In experiments on SrBiO2Br (Cmcm), the volume is 20.88 Å³/atom (diffraction). When SrBiO2Br (Cmcm, #63) is calculated with DFT-HSE06, the volume per atom is 21 Å3/atom. We ran DFT-r2SCAN on Zr2CoCuSn2 intermetallic (P3m1, #156) and found that its volume per atom is 19 Å3/atom. When scandium aluminum bromide (ScAlBr6) (P312, #149) is calculated with r2SCAN+rVV10, the volume per atom is 29 Å3/atom. When bismuth platinum iodide (BiPtI) (P4/nmm, #129) is calculated with r2SCAN+rVV10, the volume per atom is 28 Å3/atom. When yttrium gold chloride (YAuCl6) (C2, #5) is calculated with r2SCAN+D4, the volume per atom is 29 Å3/atom. When sodium zirconium nitride (NaZr2N3) (P-3m1, #164) is calculated with DFT-r2SCAN, the volume per atom is 13 Å3/atom. When lutetium aluminum fluoride (LuAlF6) (R-3, #148) is calculated with DFT-r2SCAN, the volume per atom is 14 Å3/atom. We ran DFT-r2SCAN on α-Hg2MoO4 and found that its volume per atom is 16 Å3/atom. We ran vdW-DF-cx on NaBaTeCl (P4/nmm, #129) and found that its volume per atom is 32 Å3/atom. Measurements on K2ZrO3 (Pnma) find a volume of 18.20 Å³/atom (diffraction). When potassium zirconium oxide (K2ZrO3) (Cmcm, #63) is calculated with DFT-r2SCAN, the volume per atom is 18 Å3/atom. When K2ZnO2 (Ibam) is calculated with DFT-HSE06, the volume per atom is 17 Å3/atom. We ran DFT-r2SCAN on titanium beryllium silicide (TiBeSi) (P-6m2, #187) and found that its volume per atom is 13 Å3/atom. We ran DFT-r2SCAN on Ag5Te2Br (Pnma, #62) and found that its volume per atom is 24 Å3/atom. We ran r2SCAN+rVV10 on Rb2MgCl4 (I4/mmm) and found that its volume per atom is 28 Å3/atom. When Zn(BrO3)2 (P3, #143) is calculated with r2SCAN+rVV10, the volume per atom is 14 Å3/atom. When rucklidgeite (PbBi2Te4) is calculated with rev-vdW-DF2, the volume per atom is 34 Å3/atom. We ran r2SCAN+rVV10 on scandium niobium carbide (ScNb3C4) (P4/mmm, #123) and found that its volume per atom is 11 Å3/atom. We ran DFT-PBE on scandium zinc silicide (ScZnSi) (P63/mmc, #194) and found that its volume per atom is 17 Å3/atom. In the lab, Th3Sb4 (I-43d) shows a volume of 29.51 Å³/atom (diffraction). When Th3Sb4 (I-43d) is calculated with DFT-HSE06, the volume per atom is 30 Å3/atom. We ran r2SCAN+rVV10 on sodium zinc chloride (NaZn2Cl5) (P21, #4) and found that its volume per atom is 25 Å3/atom. Experiment gives KBiO2 (C2/c) a volume of 18.92 Å³/atom (diffraction). We ran DFT-r2SCAN on potassium bismuth oxide (KBiO2) (C2/c, #15) and found that its volume per atom is 19 Å3/atom. We ran DFT-PBE on strontium tin antimonide (SrSn3Sb4) (Pm-3m, #221) and found that its volume per atom is 32 Å3/atom. When Tl2In2Te3 (R-3m) is calculated with r2SCAN+rVV10, the volume per atom is 36 Å3/atom. When Y2AsO3F3 (P-1, #2) is calculated with r2SCAN+D4, the volume per atom is 15 Å3/atom.